{"compound": "SrCaRu2O6", "space_group": "P4/mmm", "method": "HSE03", "calculated band gap E_g [eV]": 0.00}
{"compound": "Al3GaO6", "space_group": "R-3", "method": "HSE06@PBE", "calculated band gap E_g [eV]": 6.65, "experimental value": "Al3GaO6 (alloy, R-3c): band gap 7.88 eV (film, XPS energy-loss onset)"}
{"compound": "TiF3 (titanous fluoride)", "system": "sheet", "method": "HSEsol", "calculated band gap E_g [eV]": 2.77}
{"compound": "ZrW2N3", "space_group": "I4/mmm", "system": "on the lattice of ZrTi2N3", "method": "PW91", "calculated band gap E_g [eV]": 0.00}
{"compound": "Sr2BiVO6", "space_group": "I4/m", "method": "HSEsol", "calculated band gap E_g [eV]": 1.77}
{"compound": "BN (boron nitride)", "space_group": "P-6m2", "method": "GW (G0W0@PBE)", "calculated band gap E_g [eV]": 5.95, "experimental value": "optical gap 6.04 eV (deep-UV cryogenic micro-photoluminescence of the exciton)"}
{"compound": "InNbS3", "system": "sheet, -0.75% biaxial strain in its plane", "method": "DFT (PBE)", "calculated band gap E_g [eV]": 0.00}
{"compound": "W3Mo2Si10", "space_group": "Fmmm", "system": "+1.2% shear strain between [100] and [001]", "method": "DFT (r2SCAN)", "calculated band gap E_g [eV]": 0.00}
{"compound": "Fe2Si (diiron silicide)", "space_group": "P63/mmc", "system": "at 6 GPa", "method": "revTPSS", "calculated band gap E_g [eV]": 0.00}
{"compound": "MgCd2SnO4", "space_group": "Amm2", "system": "-2% uniaxial strain along [010]", "method": "HSE06@PBE", "calculated band gap E_g [eV]": 1.08}
{"compound": "TaW2", "space_group": "Fmmm", "method": "BLYP", "calculated band gap E_g [eV]": 0.00}
{"compound": "BiAlO3", "space_group": "R-3c", "method": "DFT (PBEsol)", "calculated band gap E_g [eV]": 2.47}
{"compound": "Sn4SSe3", "space_group": "Pm", "system": "at 2 GPa", "method": "HSE06@PBE", "calculated band gap E_g [eV]": 0.84, "experimental value": "Sn4SSe3 (alloy, Pnma) at ambient pressure: band gap 0.99 eV (77 K)"}
{"compound": "BaHgO2", "space_group": "R-3m", "method": "HSE06@PBE", "calculated band gap E_g [eV]": 3.82}
{"compound": "ReC2", "space_group": "P63/mmc", "system": "on the lattice of ReB2", "method": "DFT (PBEsol)", "calculated band gap E_g [eV]": 0.00}
{"compound": "HfMoN2", "space_group": "P3m1", "method": "DFT (r2SCAN)", "calculated band gap E_g [eV]": 0.00}
{"compound": "LiAgGa2Si2", "space_group": "P-3m1", "system": "at 3 GPa", "method": "DFT (PBE)", "calculated band gap E_g [eV]": 0.00}
{"compound": "Ruddlesden-Popper distrontium titanate", "system": "at 15 GPa", "method": "hybrid DFT (HSE06)", "calculated band gap E_g [eV]": 3.62, "experimental value": "Sr2TiO4 (I4/mmm) at ambient pressure: band gap 3.52 eV (powder, 295 K, diffuse reflectance)"}
{"compound": "Al5Ga3N8", "space_group": "P-4", "method": "DFT (PBEsol)", "calculated band gap E_g [eV]": 2.95}
{"compound": "Al5InAs6", "space_group": "Cm", "method": "GW (G0W0@PBE)", "calculated band gap E_g [eV]": 1.93}
{"compound": "cubic zirconium oxide", "space_group": "Fm-3m", "method": "GW (G0W0@PBE)", "calculated band gap E_g [eV]": 4.72, "experimental value": "band gap 5.8 eV (cubic fluorite, indirect)"}
{"compound": "rhombohedral PbZrO3", "space_group": "R3m", "method": "hybrid DFT (HSE06)", "calculated band gap E_g [eV]": 4.17}
{"compound": "ceria (cerium(IV) oxide)", "space_group": "Fm-3m", "system": "+4.5% uniaxial strain along [111], other dimensions held", "method": "hybrid DFT (HSE06)", "calculated band gap E_g [eV]": 3.27, "experimental value": "unstrained CeO2 (Fm-3m): band gap 3.2 eV (bulk)"}
{"compound": "InB3P4", "space_group": "P-43m", "method": "PBE0", "calculated band gap E_g [eV]": 1.42}